First-principles data

Ag2CuSn (P2_1/m), (010) facet, 9.1 Å thick layer by DFT-PBE (remark: doubtful: it includes the strain energy of another functional's geometry) -> surface energy σ 0.71 J m⁻²
vacancy-ordered double perovskite Cs2SnCl6 (Fm-3m), neutral missing chlorine atom, supercell of 36 atoms by DFT-PBE -> theoretical widest DOS gap near the Fermi level E_F 1.744 eV, theoretical gap between the highest occupied and lowest unoccupied levels 0.256 eV [experimental value: undoped Cs2SnCl6 (Fm-3m): optical gap 4.53 eV (powder, diffuse reflectance)]
MoW5C3Si3 (P31m) by SCAN (remark: doubtful: it includes the strain energy of another functional's geometry) -> E_f 0.08 eV atom⁻¹
La2Si3N4O3 (P-42_1m), (100) facet, 7.8 Å thick layer by DFT-PBEsol -> average nearest-neighbour interatomic distance 1.754 angstrom, vertical distance between the film's topmost and bottommost nuclei 6.401 angstrom, closest atom–atom distance 1.578 angstrom
FeNiN (P4/mmm), neutral iron-on-nickel antisite defect, supercell of 24 atoms by DFT-PBE -> DOS near E_F (about ±0.4 eV) 0.904 states/eV per atom, DOS spin polarization near E_F -31.66 %, total spin magnetic moment of the cell 20.62 μ_B, highest spin magnetic moment among all atomic sites 2.189 μ_B
SiGe (P2_1), neutral missing silicon atom (site 7 of 8), supercell size: 32 atoms, chemical potential limit: Ge-rich by DFT-PBE (remark: doubtful) -> E_f 2.61 eV
Ag by WC -> Fermi velocity averaged over the Fermi surface 14.13 10⁵ m/s
ScIn2Al3N6 (P3m1), substitutional tin on the indium site (site 1 of 2), 1-in-6 replacement by DFT-PBEsol -> substitution energy 0.38 eV
CaF2-type CoSi2, (110) facet, 3.8 Å thick layer by DFT-PBE (remark: doubtful: it includes the strain energy of another functional's geometry) -> surface energy σ 1.56 J m⁻²
SnGeSSe (R3m), (11-20) facet, 4.0 Å thick layer by HSE06@PBE -> theoretical energy gap 1.66 eV
ZrSSe (P3m1), sheet, 3 layers by PBE+D3(BJ) -> conduction-band effective mass 0.43 m0
ZrTi2 (P6/mmm), (10-10) surface, 8.1 Å film by DFT-PBEsol -> work function φ 3.58 eV
GaAl5As6 (C2/m) by DFT-PBE -> unit cell dimension a 13.77 angstrom, unit-cell parameter b 3.782 angstrom, cell parameter along the c axis 8.928 angstrom, crystallographic density D_x 4.813 g/cc, average nearest-neighbour interatomic distance 2.646 angstrom, conventional unit-cell parameter β 103.9 °
Ga15HgAs16 (I-43m) by DFT-PBEsol -> theoretical gap between the highest occupied and lowest unoccupied levels 0.000 eV
ZrCuSiP (P4/nmm), neutral P interstitial, 32-atom cell, from the pure elements by DFT (LDA) (remark: doubtful: it includes the strain energy of another functional's geometry) -> E_f 3.19 eV
A15 Nb3Ge (Pm-3n), Bi substituting for Ge, 12.5% Bi by DFT-r2SCAN (remark: doubtful) -> DOS near E_F (about ±0.4 eV) 0.909 states/eV per atom
orthorhombic RuB2 by DFT-PBEsol -> unit cell dimension a 2.850 angstrom, unit-cell parameter b 4.626 angstrom, cell parameter along the c axis 4.024 angstrom, crystallographic density D_x 7.681 g/cc, average nearest-neighbour interatomic distance 1.930 angstrom, closest atom–atom distance 1.815 angstrom [experimental value: a = 2.866 Å (powder XRD, on the paper's own axes), density 7.567 g/cm³ (X-ray)]
BiSeI (Pnma), (010) facet, 4.2 Å thick layer by DFT-PBE -> surface energy σ 0.15 J m⁻²
LiCaH3 (Pm-3m) by DFT (LDA) (remark: doubtful) -> static ε_r 20.7
YScPt2Bi2 (P-4m2) by DFT-r2SCAN -> mean atomic volume 23.9 A^3/atom
NbGa3 (I4/mmm), (100) surface, 7.5 Å film by DFT-PBE (remark: doubtful: it includes the strain energy of another functional's geometry) -> surface energy σ 1.52 J m⁻²
Zr2CN (P4/mmm), neutral missing zirconium atom (next to 6 N), relative to the pure elements, supercell of 48 atoms by PET-MAD-S 1.6 (machine-learned potential) -> E_f 3.20 eV
Ta3Hf2C5 (I4/mmm), substitutional oxygen on the carbon site (next to 6 Ta), 4% O doping by WC -> DOS near E_F (about ±0.4 eV) 0.265 states/eV per atom
HfZr2TiO8 (Pm), neutral titanium-on-zirconium antisite defect (4-fold site), relative to the pure elements, supercell of 24 atoms by DFT-PBE -> E_f 1.22 eV